First-principles data

With HSE06, we obtain for Na2HfWO6 (R-3) an atomic volume of 12.0 Å^3/atom.

Calculations on KLa2FeO6 (R-3) with r²SCAN yield an atomic volume of 14.1 Å^3/atom.

Calculations on LaTi2Zn (P4/mmm) with r²SCAN yield an atomic volume of 20.1 Å^3/atom.

With r2SCAN+D3(BJ)-ATM, we obtain for Ca2Br3F (Pn-3m) an atomic volume of 26.3 Å^3/atom.

Calculations on Ta2NbCN2 (Ama2) with r2SCAN+rVV10 yield an atomic volume of 11.6 Å^3/atom.

Calculations on Mg4CuAg3Al4 (P2/m) with PBEsol yield an atomic volume of 17.3 Å^3/atom.

Calculations on Hf3ZrC4 (Pm-3m) with r²SCAN yield an atomic volume of 12.6 Å^3/atom.

Calculations on RaCd2Sb2 (P-3m1) (P = 2 GPa) with r²SCAN yield an atomic volume of 32.6 Å^3/atom.

Calculations on zirconium digermanide (P2_1/m) with PET-MAD-S 1.6 (machine-learned potential) yield an atomic volume of 18.3 Å^3/atom. As measured, ZrGe2 (Cmcm) has a volume of 17.78 Å³/atom (diffraction).

Calculations on RbYS2 (P-3m1) with PBEsol yield an atomic volume of 26.7 Å^3/atom. In the lab, RbYS2 (R-3m) shows a volume of 26.95 Å³/atom (302 K, diffraction).

Calculations on Si4GeC3 (P-43m) with HSE03 yield an atomic volume of 12.6 Å^3/atom.

With LDA, we obtain for Zn4S2SeTe (Pm) (+1.6% uniaxial strain along [100]) an atomic volume of 21.6 Å^3/atom.